Calculated properties

compound & symmetry & system & theory & result & experiment \\
\hline
Be9Sb2SiTe8 & P-4m2 & - & HSE & calculated min. direct gap 1.81 eV & - \\
CoO(OH) & Pnma & - & r2SCAN+U & volume per atom 7.1 Å^3/atom & CoO(OH) (P63/mmc): volume 7.77 Å³/atom (diffraction) \\
TiW$_2$Tc & F$\bar{4}$3m, #216 & - & r²SCAN & volume per atom 15.3 Å^3/atom & - \\
MnGeO4 & Pmn21 & - & r²SCAN & total magnetic moment per atom 0.00 Bohr magnetons per atom & - \\
ZrBeSi & P63/mmc & - & r²SCAN & volume per atom 14.5 Å^3/atom & - \\
La$_2$GeS & I4$_1$/amd, #141 & temperature: 300, bands: hse06 & Boltzmann transport at a constant relaxation time (r2SCAN's bands fitted to HSE06's, with spin-orbit coupling) & undoped Seebeck coefficient at 300 K -4 μV/K & - \\
germanium(IV) oxide & I$\bar{4}$2d, #122 & - & r²SCAN & compression modulus 28 GPa & GeO2 (rutile, P42/mnm): bulk modulus 265 GPa (single crystal, isothermal, K' assumed 4, diamond anvil cell XRD) \\
LiCu$_3$Ge$_2$O$_6$ & C2/m, #12 & - & r²SCAN & compression modulus 148 GPa & - \\